First-principles data

crystal, space group, system, functional, volume per atom [A^3/atom], measured
TlGaSeTe, P-6m2, -, PET-OMat-S+D3(BJ) (machine-learned potential), 30.3, -
strontium zirconate (SrZrO₃), "Imma, #74", -, PBEsol, 13.7, SrZrO3 (Pnma): volume = 13.79 Å³/atom (diffraction)
ZrVO₄, "P-4m2, #115", -, PBEsol, 10.1, -
Ga3B3N4P2, P3m1, -, rev-vdW-DF2, 11.9, -
LaFeS₃, "Pm-3m, #221", -, PBEsol, 18.3, -
TaHfC₂, "P4/mmm, #123", -, r2SCAN, 11.7, -
MgZn₂O₃, "P3m1, #156", at p = 16 GPa, SevenNet-l3i5 (machine-learned potential), 11.1, -
ordered AgBr₀.₇₅Cl₀.₂₅, "Pm-3m, #221", -, GFN1-xTB (tight binding), 24.4, -
ordered In₀.₇₅Ga₀.₂₅P, "Pm, #6", -, LDA, 23.5, -
TaNbS₅, "Pm, #6", -, PBE, 24.8, -
La₂Au₃Sb, "Pmm2, #25", +1% biaxial strain parallel to (001), PBE, 26.3, -
Ge₂Si, "P3m1, #156", -, r2SCAN, 21.8, -